Computed values

ordered Hf$_{0.5}$Zr$_{0.5}$SiO$_{4}$ (space group I$\bar{4}$m2, tetragonal) | PBE | calculated widest gap near the Fermi level 4.852 eV | calculated gap between filled and empty levels 4.852 eV
ordered Mg$_{0.25}$Zn$_{0.75}$O (space group Pm$\bar{3}$m, cubic), neutral O vacancy defect (next to 2 Mg and 4 Zn), 32 atoms/cell | PBE | calculated widest gap near the Fermi level 1.375 eV | calculated gap between filled and empty levels 1.375 eV; vs experimental value: Mg0.25Zn0.75O (alloy, wurtzite, P63mc): band gap = 3.8 eV (film, 300 K, optical absorption)
Ge4S2SeTe (space group Pm) | rev-vdW-DF2 | calculated widest gap near the Fermi level 0.635 eV | calculated gap between filled and empty levels 0.635 eV
ordered LiCl$_{0.5}$Br$_{0.5}$ (space group P4/mmm, tetragonal) | HSE06@PBE | calculated widest gap near the Fermi level 6.638 eV | calculated gap between filled and empty levels 6.638 eV
ordered Sn$_{0.5}$Ge$_{0.25}$Si$_{0.25}$O$_{2}$ (space group Cmm2, orthorhombic), neutral O vacancy defect (site 3 of 4), 24 atoms/cell | HSE06@PBE | calculated widest gap near the Fermi level 3.095 eV | calculated gap between filled and empty levels 3.095 eV
ordered Sc$_{0.75}$In$_{0.25}$N (space group I4/mmm, tetragonal) | PBEsol | calculated widest gap near the Fermi level 0.526 eV | calculated gap between filled and empty levels 0.526 eV
CuPt-ordered GaP$_{0.5}$As$_{0.5}$, neutral As-on-P antisite defect, 28 atoms/cell | LDA | calculated widest gap near the Fermi level 0.471 eV | calculated gap between filled and empty levels 0.471 eV; vs experimental value: undoped GaP0.5As0.5 (alloy, F-43m): band gap = 2.0 eV (300 K)
BaZnBO3F (space group P-6), neutral F vacancy, 28-atom cell | PBE+D3 | calculated widest gap near the Fermi level 2.175 eV | calculated gap between filled and empty levels 0.000 eV; vs experimental value: undoped BaZnBO3F (P-6): optical gap = 5.56 eV (UV cut-off)
Ge3Si3N8 (space group R3), neutral N vacancy (next to 3 Si), 28-atom cell | PBE0 | calculated widest gap near the Fermi level 2.112 eV | calculated gap between filled and empty levels 0.000 eV | net spin moment of the cell 1 μB | largest spin moment on one atom 0.100 μB
ordered Cd$_{0.5}$Zn$_{0.5}$Te (space group P$\bar{4}$m2, tetragonal), Bi-for-Te substitution, 6.25% Bi substitution | PW91 | calculated widest gap near the Fermi level 0.719 eV | calculated gap between filled and empty levels 0.000 eV
ordered PbSe$_{0.6}$Te$_{0.4}$ (space group C2/m, monoclinic) | r2SCAN | calculated widest gap near the Fermi level 0.637 eV | calculated gap between filled and empty levels 0.637 eV
GeSi$_{2}$ (space group Cm, monoclinic) | GFN1-xTB (tight binding) | calculated widest gap near the Fermi level 0.364 eV | calculated gap between filled and empty levels 0.364 eV
Tl3AsSe3 (space group R3m) | PW91 | calculated widest gap near the Fermi level 0.755 eV | calculated gap between filled and empty levels 0.755 eV; vs experimental value: band gap = 1.3 eV
willemite-II Si$_{3}$N$_{4}$ (space group I$\bar{4}$3d, cubic), O-for-N substitution, 12.5% O substitution | PBE | calculated widest gap near the Fermi level 3.048 eV | calculated gap between filled and empty levels 0.000 eV; vs experimental value: undoped Si3N4 (amorphous): band gap = 5.0 eV (approximate value)
ScInO3 (space group R-3), Sn substituting for In (site 2 of 2), 25% Sn | r2SCAN | calculated widest gap near the Fermi level 2.925 eV | calculated gap between filled and empty levels 0.000 eV
ordered Cd$_{0.25}$Zn$_{0.75}$S$_{0.75}$Se$_{0.25}$ (space group R3m, rhombohedral), Ga-for-Cd substitution, on 1 of 4 sublattice sites | LDA | calculated widest gap near the Fermi level 1.166 eV | calculated gap between filled and empty levels 0.000 eV